Calculated properties

r2SCAN run on praseodymium aluminate (Pbcm) (remark: 4f moments left out) finished: magnetic moment per atom = 0.0 μB per atom
PBEsol run on ThNiCu (Pnma) finished: ΔHf = -0.3 eV atom⁻¹
r2SCAN run on CaIr₂O₆ (P-31m) finished: incompressibility = 112 GPa
r2SCAN run on Li₄Mg₉O₁₆Ta₂ (R-3m) finished: ΔHf = -2.9 eV atom⁻¹
r2SCAN run on FeNiB (P4/mbm) finished: ΔHf = -0.2 eV atom⁻¹
r²SCAN+rVV10 run on Ag₂CsI₃ (P-4m2) finished: magnetic moment per atom = 0.0 μB per atom
r²SCAN+rVV10 run on copper indium diselenide (P3m1) finished: atomic volume = 22 Å^3/atom; vs experiment: CuInSe2 (I-42d): volume 24.24 Å³/atom (diffraction)
r2SCAN run on (100)-oriented CdS₄Tb₂ surface (Fd-3m) finished: specific surface energy = 0.7 J/m^2
r2SCAN run on Ni₂Sn (P6₃/mmc) finished: calculated density = 9.61 g/cm3, ΔE vs. competing phases = 84 meV/atom, atomization energy per atom = 4.28 eV atom⁻¹, density of states at the Fermi level = 0.60 per eV per atom
r2SCAN run on Al₂O₅Si (C2/c) finished: shear modulus = 170 GPa, Young's modulus (Y) = 418 GPa; vs experiment: Al2O5Si (sillimanite, Pnma): shear modulus 91.5 GPa (298 K, Voigt-Reuss-Hill average), Young's modulus 235.9 GPa
r2SCAN run on Cs₂F₁₀K₂Mg₃ (I4/mmm) finished: calculated density = 3.96 g/cm3, ΔE vs. competing phases = 8 meV/atom, atomization energy per atom = 4.47 eV atom⁻¹
HSEsol run on SnSrTe₂ (Fd-3m) finished: ΔHf = -1.1 eV atom⁻¹
HSE06 run on BiTe₃Y (R-3) finished: calculated electronic band gap = 1.4 eV
r²SCAN+rVV10 run on Cl₈In₂Mg₃ (P6₃/mmc) finished: atomic volume = 26 Å^3/atom
r2SCAN run on Al₁₃Ge₂Zr₅ (I-4) finished: mean formation energy of a set of vacancies = 0.74 eV
r2SCAN run on Al₂N₂Sc₃ (R-3m) finished: magnetic moment per atom = 0.0 μB per atom
r²SCAN+U+rVV10 run on iron(III) phosphate (P-1) finished: calculated density = 3.40 g/cm3, ΔE vs. competing phases = 14 meV/atom; vs experiment: FePO4 (α, trigonal, P3121): density 3.02 g/cm³
r2SCAN run on B₂N₄NdY (C2) (remark: 4f moments left out) finished: magnetic moment per atom = 0.0 μB per atom
r²SCAN+U run on GeLiMg₇O₃₂V₁₅ (R3) finished: incompressibility = 168 GPa
r2SCAN run on (0001)-oriented Li₃Mo₄N₁₆Si₄Ti₃ surface (P3m1) finished: specific surface energy = 0.0 J/m^2
TASK run on BeF₄Sn (Pnma) finished: calculated Eg^dir − Eg (TASK) = 0.00 eV
HSE06, as a correction to r²SCAN+rVV10 run on (100)-oriented ordered AlAs₀.₅P₀.₅ surface (Pna2₁), against: water finished: HSE06 ionisation potential (IP) = 5.91 eV, electron affinity (EA) from the HSE06 hybrid functional = 3.39 eV
r2SCAN run on Ni6HgIn (P-6m2), (10-10) surface (remark: on the NiHg side of (10−10), next to Ni) finished: dissociative adsorption barrier of gas-phase CO₂ (r2SCAN) = 0.38 eV, r2SCAN CO₂* dissociation barrier = 0.60 eV, CO₂ dissociation TS energy (r2SCAN) = 0.38 eV, adsorption energy ΔE_ads of CO₂ dissociated into neighboring fragments, calculated with r2SCAN = -0.74 eV
r2SCAN run on CaO₆TeTi (P2₁) finished: calculated density = 4.72 g/cm3, atomization energy per atom = 5.28 eV atom⁻¹